Calculated properties

Task: estimate the r2SCAN+D3(BJ) result for chalcopyrite GaCuSe2.
Answer: electron effective mass m* 0.08 m_0

Task: estimate the LAK result for ZrHfPb2O6 (Amm2, no. 38) (1/1 superlattice).
Answer: electron effective mass m* 0.35 m_0

Q: What does MS2 give for HgMgCd4Se4Te2 (Pmm2, no. 25) (1/1 superlattice)?
A: The electron effective mass m* is 0.08 m_0.

Task: estimate the PBEsol result for InScK2O4 (P-6m2, no. 187) (2/2 superlattice).
Answer: electron effective mass m* 0.49 m_0

Q: What does GLLB-SC give for Bi2Ru3Ti2 (R3m, no. 160) (remark: doubtful)?
A: The electron effective mass m* is 0.60 m_0.

Q: What does r2SCAN give for PtCsFrH2 (I4mm, no. 107) (1/1 superlattice)?
A: The electron effective mass m* is 0.37 m_0.

Task: estimate the r2SCAN result for CsBrCl2 (R-3m).
Answer: electron effective mass m* 1.07 m_0

Task: estimate the r2SCAN+D4 result for InSe (Pnnm, no. 58).
Answer: electron effective mass m* 0.22 m_0
When InSe (phase not stated) is measured, the electron mass is 0.143 m_e.

Task: estimate the r2SCAN result for ZrCuAgS3 (Cmcm, no. 63) (remark: doubtful).
Answer: electron effective mass m* 0.55 m_0

Task: estimate the PBEsol result for CaO2 (I4/mmm, no. 139).
Answer: electron effective mass m* 1.41 m_0

Q: What does PBEsol give for Ag2KFrTe2 (P-3m1, no. 164)?
A: The electron effective mass m* is 0.06 m_0.

Q: What does PBEsol give for ZnCN2 (R-3m, no. 166)?
A: The electron effective mass m* is 0.69 m_0.

Q: What does BLYP+D3(BJ) give for K2ZnCdF6 (P4/mmm) (1 + 1 superlattice)?
A: The electron effective mass m* is 0.46 m_0.

Task: estimate the HSE06 result for TiO2 (I41/amd).
Answer: electron effective mass m* 0.91 m_0
In the lab, TiO2 (anatase, I41/amd) shows an electron mass of 1 m_e (smallest effective mass, slightly oxygen-deficient).

Task: estimate the HSE06 result for Bi2HgZnSr2Na2 (P-4m2, no. 115) (3/3 superlattice).
Answer: electron effective mass m* 0.18 m_0

Task: estimate the SCAN+rVV10 result for GaInP2 (Cmmm, no. 65) (1/1 superlattice).
Answer: electron effective mass m* 0.12 m_0
Experiment gives GaInP2 (alloy, F-43m) an electron mass of 0.092 m_e (film, optically detected cyclotron resonance).